{"compound": "Sr5CaAl2O8F2", "space_group": "Fmm2", "system": "electrons as charge carriers", "method": "r2SCAN + SOC", "thermoelectric power (TEP) at 600 K with doping of 1e+18 per cubic centimetre [uV/K]": -476, "thermoelectric power (TEP) at 600 K with doping of 1e+19 per cubic centimetre [uV/K]": -282, "thermoelectric power (TEP) at 600 K with doping of 1e+20 per cubic centimetre [uV/K]": -118, "thermoelectric power (TEP) at 600 K with doping of 1e+21 per cubic centimetre [uV/K]": -73}
{"compound": "Hf3ZrO8", "space_group": "I-42m", "method": "r²SCAN", "frequency of the strongest Raman-active phonon [1/cm]": 310, "percentage of the total Raman spectral area in the strongest line": 54, "scattering efficiency per unit path length and solid angle of the strongest Raman peak [×10⁻⁹ per cm per sr]": 260, "total Raman scattering efficiency [×10⁻⁹ per cm per sr]": 480, "average electronic dielectric constant": 4.81}
{"compound": "BaGe2As2", "space_group": "P42mc", "method": "r2SCAN+rVV10 and r2SCAN", "average electronic dielectric constant": 12.36}
{"compound": "VO2", "space_group": "C2/c", "system": "at 600 kelvin", "method": "r2SCAN+U", "cubic anharmonicity of the forces at classical thermal amplitudes as a percentage of the harmonic term": 22, "percent 4-phonon contribution to τ⁻¹ of heat-carrying phonons": 7, "percentage of lattice thermal conductivity from wave-like tunnelling": 7}
{"compound": "P2Te2O9", "space_group": "Cc", "method": "r²SCAN", "theoretical minimum direct band gap with spin-orbit coupling [eV]": 4.10, "lab value": "band gap = 4.3 eV"}
{"compound": "Na3BO3", "space_group": "P21/c", "method": "r²SCAN", "average on-site force constant of Na [N/m]": 67, "average on-site force constant of B [N/m]": 601, "average on-site force constant of O [N/m]": 281}
{"compound": "BaSrHfZrO6", "space_group": "P21", "system": "p-type transport", "method": "r2SCAN + SOC", "thermoelectric power (TEP) at 600 K with doping of 1e+18 per cubic centimetre [uV/K]": 840, "thermoelectric power (TEP) at 600 K with doping of 1e+19 per cubic centimetre [uV/K]": 642, "thermoelectric power (TEP) at 600 K with doping of 1e+20 per cubic centimetre [uV/K]": 443, "thermoelectric power (TEP) at 600 K with doping of 1e+21 per cubic centimetre [uV/K]": 246}
{"compound": "BaBe2Si2O7", "space_group": "Pmn21", "method": "r²SCAN", "conduction-band Fröhlich electron–phonon coupling constant": 2.76, "electron polaron binding energy [meV]": 158, "m*_pol (electron) [m_e]": 0.79, "Fröhlich α (holes)": 10.4, "effective LO phonon energy ħω_LO [meV]": 55}